First-principles data

We ran r2SCAN on a neutral Hf vacancy (8-fold site) in Hf2SnSiO8 (I-4m2) (24-atom cell, from the pure elements) and found that its defect formation energy is 18.80 eV.
When the (10-10) surface plane of Ce2ZrO6 (P-3m1) (6.5 Å film) is calculated with PBEsol, the E_vac − E_CBM is 3.72 eV.
When the (001) surface plane of rock-salt LiF (16.0 Å film) is calculated with HSE06@PBE, the E_vac − E_CBM is 0.72 eV. Experimentally, LiF (Fm-3m) has an electron affinity of 1 eV (nanostructure, 15 nm nanocrystalline film on Si(001), not epitaxial, (e).
When the (010) surface plane of InPb (C2/m) (6.9 Å film) is calculated with PBEsol, the average nearest-neighbor distance ⟨dNN⟩ is 3.238 Å, the film thickness measured between the outermost atomic centers is 4.707 Å and the minimum distance between any two atoms is 3.228 Å.
When La4CrWO12 (Amm2) is calculated with PBEsol+U, the theoretical band gap is 2.68 eV.
When cubic HgTe (F-43m) is calculated with r2SCAN, the cell parameter a is 6.578 Å, the density ρ is 7.658 g/cm^3, the average nearest-neighbor distance ⟨dNN⟩ is 2.848 Å and the minimum distance between any two atoms is 2.848 Å. Experiment gives HgTe (F-43m) a = 6.453 Å and a density of 8.0855 g/cm³ (coloradoite, X-ray).
When neutral antisite Ge on the Si sublattice (site 3 of 3) in Ge4Si3C (P3m1) (32-atom cell) is calculated with PBE, the N(E) within ~0.4 eV of EF is 0.103 states/eV per atom.
When an atomically thin sheet of NbSSe (P-3m1) (2 layers) is calculated with PBE+D3(BJ), the average nearest-neighbor distance ⟨dNN⟩ is 2.505 Å, the vertical distance between the top and bottom atoms is 9.246 Å and the avg. interlayer spacing is 5.930 Å.